Computed values

We ran r²SCAN on Ca2In5Bi (space group P4/mmm) and found that its calculated band gap is 0.00 eV.
We ran r²SCAN+rVV10 on Ba4BiSbO (space group I4mm) and found that its calculated band gap is 0.89 eV.
When Sc2ZrO5 (space group Pnma) is calculated with HSE06, the calculated band gap is 4.93 eV.
When Ba7TiN6 (space group Pbcn) is calculated with HSE06, the calculated band gap is 2.07 eV.
When CuMn2O5 (space group C2/c) is calculated with r²SCAN+U, the calculated band gap is 0.76 eV.
We ran G0W0 with spin-orbit coupling on AgAl3As2Se2 (space group P-4m2) and found that its calculated band gap is 2.38 eV.
We ran DD-RSH-CAM with spin-orbit coupling on MgZnS2 (space group Pna21) and found that its calculated band gap is 4.90 eV.
When Li2BaSiS4 (space group I-42m) is calculated with r²SCAN+rVV10, the calculated band gap is 3.05 eV.
We ran HSE06 on Mg2CdZn2S5 (space group I-4m2) and found that its calculated band gap is 3.39 eV.
We ran GW (G0W0 from r²SCAN) on chalcopyrite ZnSiAs2 (space group I-42d) (start: r²SCAN) and found that its calculated band gap is 1.93 eV. In experiments on it, the band gap is 1.7 eV.
When CuPt-ordered GaAlAs2 (space group R3m) is calculated with DD-r²SCANH with spin-orbit coupling, the calculated band gap is 1.78 eV.
We ran DD-RSH-CAM with spin-orbit coupling on ZnGeTeO6 (space group P312) and found that its calculated band gap is 5.47 eV.